Simulation summary

According to HSE06, ordered MoS<sub>0.75</sub>Se<sub>0.75</sub>Te<sub>0.5</sub> (P3m1) has a computed smallest direct gap of 1.139 eV. At the HSE06 level, GeBi<sub>2</sub>S<sub>2</sub>Te<sub>2</sub> (Cm) shows a computed smallest direct gap of 0.579 eV. According to HSE06@PBE, ordered In<sub>0.5</sub>Ga<sub>1.5</sub>O<sub>3</sub> (R3) (+3% equibiaxial strain in (0001)) has a computed smallest direct gap of 3.615 eV. In experiments on In0.5Ga1.5O3 (alloy, monoclinic beta-Ga2O3 type (dominant), C2/m), the band gap is 4.55 eV (film). According to HSE06, ordered PbS<sub>0.25</sub>Se<sub>0.25</sub>Te<sub>0.5</sub> (R3m) (+3% equibiaxial strain in (0001), other strain components zero) has a computed smallest direct gap of 0.932 eV. According to GW (G0W0 from PBE), 2H-InAgO<sub>2</sub> has a computed smallest direct gap of 1.958 eV. Experiment gives InAgO2 (3-layer polytype, R-3m) a smallest direct gap of 3.0 eV (powder, diffuse reflectance). At the PBEsol level, Nb<sub>3</sub>Al<sub>3</sub>N<sub>8</sub> (Pm) (cell parameters taken from Al<sub>3</sub>V<sub>3</sub>N<sub>8</sub>) shows a computed smallest direct gap of 2.060 eV. According to HSE06, ordered Sn<sub>0.5</sub>Si<sub>0.5</sub>O<sub>2</sub> (C222<sub>1</sub>) has a computed smallest direct gap of 4.745 eV. At the HSE06 level, ordered Hf<sub>0.5</sub>Ti<sub>0.5</sub>O<sub>2</sub> (C2/m) (+1% equibiaxial strain in (010)) shows a computed smallest direct gap of 4.502 eV. According to PBEsol0, thortveitite-type In<sub>2</sub>Si<sub>2</sub>O<sub>7</sub> has a computed smallest direct gap of 5.135 eV. At the PBE0@PBE level, Cs2Cd2Br3F3 (R-3m) shows a computed smallest direct gap of 2.739 eV. According to r2SCAN0, Bi4Si3O12 (I-43d) (remark: doubtful: the k-points may have missed a band edge, or a crossing of bands) has a computed smallest direct gap of 6.487 eV. In experiments on it, the optical gap is 4.35 eV (single crystal, transmission cut-off wavelength). At the r2SCAN level, ordered Ag<sub>2</sub>Se<sub>0.5</sub>Te<sub>0.5</sub> (Pc) (remark: doubtful: the gap is so narrow that the bands may be crossed or inverted) shows a computed smallest direct gap of 0.392 eV. At the PBE+D3 level, high quartz (SiO<sub>2</sub>) shows a computed smallest direct gap of 5.838 eV. Measurements on SiO2 (P42/mnm) find an optical gap of 8.75 eV (single crystal, 290 K, optical absorption threshold). At the PBE0@PBE level, orthorhombic CaF<sub>2</sub> shows a computed smallest direct gap of 10.78 eV. As measured, CaF2 (Fm-3m) has a smallest direct gap of 12.1 eV (far-UV reflectance). According to HSE06@PBE, HgCd<sub>2</sub>F<sub>6</sub> (P-3m1) (+3% equibiaxial strain in (0001)) has a computed smallest direct gap of 4.023 eV. At the PBE0@PBE level, ordered Ga<sub>0.5</sub>Al<sub>0.5</sub>N (R-3m) shows a computed smallest direct gap of 4.909 eV. At the r2SCAN level, ordered Ga<sub>0.8</sub>Al<sub>0.2</sub>As (Imm2) ([100] axis strained uniaxially by -1.5%) shows a computed smallest direct gap of 1.122 eV. Experimentally, Ga0.8Al0.2As (alloy, F-43m) has a band gap of 1.7 eV (film, host layers of quantum well solar cell). According to r2SCAN, t-Te has a computed smallest direct gap of 0.530 eV. Experiment gives it a band gap of 0.34 eV (300 K). At the PBE+D3(BJ) level, wurtzite MgSe (P63mc) shows a computed smallest direct gap of 2.748 eV. Experimentally, MgSe (zinc blende, F-43m) has a band gap of 4.05 eV (300 K). At the HSE06@PBE level, tetragonal KSbF<sub>6</sub> (P4<sub>2</sub>/mcm) (at p = 5 GPa) shows a computed smallest direct gap of 7.683 eV. At the RPBE level, NaLuHf2O6 (Pmm2) shows a computed smallest direct gap of 3.810 eV. According to PBEsol, Ba2BiTaO6 (R-3) (+1.6% biaxial strain in the (10-10) plane) (remark: doubtful: the cells may differ in a second way, such as a distortion that only some of them made, so their differences needn't come from the stated change) has a computed smallest direct gap of 2.370 eV. In the lab, Ba2BiTaO6 (R-3) shows a band gap of 3.2 eV (film, 40 nm, optical absorption). According to HSE06@PBE, ordered Sn<sub>0.5</sub>Ge<sub>0.5</sub>S<sub>1.5</sub>Se<sub>0.5</sub> (P1) (-1.5% equibiaxial strain in (001)) has a computed smallest direct gap of 2.848 eV. According to GLLB-SC, ordered LiCl<sub>0.8</sub>Br<sub>0.2</sub> (Immm) has a computed smallest direct gap of 9.279 eV.